crystal  symmetry  case  method  remark  result  expt.
Al4Sb3As  P-43m  -  DFT (PBE)  without LO-TO splitting  top zone-centre optical mode 342 cm^-1  -
LaLuAl$_2$O$_6$  Pmma  Pmma ordering, 33% unlike pairs  DFT (PBE)  -  mean atomic volume 10.6 Å³ per atom  -
MoReSe$_4$  -  free-standing 2D crystal, fixed MoReS$_4$ cell  DFT-LDA  -  average DOS within approximately ±0.2 eV of the Fermi level 0.333 states/eV per atom  -
InAl2As3  I-4m2  -  PET-OMAD-S (machine-learned potential)  -  mean atomic volume 24.5 Å³ per atom  -
ZrSnS$_4$  P-4m2  fixed ZrSnSe$_4$ cell  DFT (PBE)  doubtful  average DOS within approximately ±0.2 eV of the Fermi level 0.168 states/eV per atom  -
TaNbSe8  P422  -  AM05  -  average DOS within approximately ±0.2 eV of the Fermi level 0.259 states/eV per atom  -
B2 PdMn  Pm-3m  -  DFT (PBEsol)  -  length of lattice vector a 3.050 Å; ρ 9.445 g/cc; mean nearest-neighbour distance 2.641 Å; shortest center-to-vertex distance in the Pd coordination polyhedron 2.641 Å; d$_{max}$ from Pd to its first coordination shell 2.641 Å  a = 3.15 Å (diffraction)
zincblende indium antimonide  F-43m  -  DFT-LDA  doubtful  Hill shear modulus 21.19 GPa; E$_{VRH}$ 55.12 GPa; elastic stiffness constant C$_{11}$ 65.36 GPa; elastic stiffness constant C$_{12}$ 36.45 GPa; elastic stiffness constant C$_{44}$ 27.38 GPa; isotropic Poisson ratio (VRH) 0.301  shear modulus = 22.1 GPa (isotropic average of measured elastic constants), Young's modulus = 61.9 GPa (zincblende, isotropic polycrystal average), C11 = 67.2 GPa (single crystal, 298 K, adiabatic), C12 = 36.45 GPa (single crystal, 300 K), C44 = 30.2 GPa (ZnS type, single crystal, adiabatic), Poisson's ratio = 0.27 (sphalerite)
Au$_2$SnPSb  Amm2  -  r2SCAN meta-GGA  -  average DOS within approximately ±0.2 eV of the Fermi level 0.296 states/eV per atom  -
Mg$_3$O$_2$Se  P-3m1  -  DFT (PBE)  -  ρ 3.898 g/cc; mean nearest-neighbour distance 2.305 Å; length of lattice vector a 3.307 Å; c 8.269 Å; average nearest-neighbor distance at the 6-coordinate Se site 2.596 Å  -
ordered Sn$_{0.25}$Si$_{0.25}$Ge$_{0.5}$  R3m  +0.8% (0001) biaxial strain  DFT (PBE)  -  length of lattice vector a 4.206 Å; c 20.46 Å; ρ 4.641 g/cc; mean nearest-neighbour distance 2.497 Å; shortest center-to-vertex distance in the Si coordination polyhedron 2.416 Å; d$_{max}$ from Si to its first coordination shell 2.535 Å  -
HfWN  Cm  -  PET-MAD-S 1.6 (machine-learned potential)  -  heat of formation -0.86 eV atom⁻¹  -
TiV$_3$O$_8$  Pmmm  -  PET-OMat-S (machine-learned potential)  -  lowest optical phonon frequency at Γ (imaginary shown as negative) -92.27 cm^-1  -
GeZn5O6  P3m1  -  SevenNet-0 (machine-learned potential)  -  mean atomic volume 13.0 Å³ per atom  -
GeSi$_2$N$_4$  Pm  -0.5% (100) biaxial strain  PET-OMat-S (machine-learned potential)  -  mean atomic volume 11.2 Å³ per atom  -
ordered Ba$_{0.5}$Sr$_{0.5}$PbO$_3$  Fm-3m  fixed BaSrTi$_2$O$_6$ cell  MACE-MPA-0 (machine-learned potential)  -  K$_0$ 308 GPa  -